[r²SCAN] Cs2CaH4 (I4/mmm, No. 139): mean atomic volume = 23.5 Å^3/atom
[r²SCAN+rVV10] Rb2NiCl6 (Fm-3m, No. 225): mean atomic volume = 25.1 Å^3/atom
[GGA-PBE] LiMgPtSb (F-43m, No. 216): mean atomic volume = 17.8 Å^3/atom
[r²SCAN] Rb2SiAs2 (Ibam): mean atomic volume = 32.5 Å^3/atom
[r²SCAN] LiHg (P6_3/mmc, No. 194): mean atomic volume = 20.1 Å^3/atom; vs experimental value: LiHg (Pm-3m): volume = 17.76 Å³/atom (diffraction)
[r²SCAN] Mg5PbBi2 (R3m): mean atomic volume = 28.2 Å^3/atom
[r²SCAN] YScPd2 (Fm-3m, No. 225): mean atomic volume = 19.7 Å^3/atom
[r²SCAN] LiSr3SbO6 (R-3c): mean atomic volume = 14.1 Å^3/atom